{"formula": "Al2YLaO6", "sg": "I-42m, no. 121", "case": "+1.2% uniaxial strain along [110]", "xc": "SevenNet-0 (machine-learned potential)", "ΔE vs. the undeformed cell [meV/atom]": 1.016, "longitudinal stress in uniaxial tension (+) or compression (−) [GPa]": 2.504}
{"formula": "Si3CGe2", "sg": "P3m1", "case": "-1.5% biaxial strain in the (10-10) plane", "xc": "rSCAN", "electronic density of states near the Fermi level (within about 0.2 eV) [states/eV per atom]": 0.104}
{"formula": "TiGe2", "sg": "Immm", "xc": "PBEsol", "volume [Å³ per atom]": 16, "lab value": "TiGe2 (Fddd): volume = 15.97 Å³/atom (diffraction)"}
{"formula": "β-CrPO4", "sg": "Cmcm", "xc": "PBE+U", "volume [Å³ per atom]": 11, "lab value": "CrPO4 (Imma): volume = 11.74 Å³/atom (diffraction)"}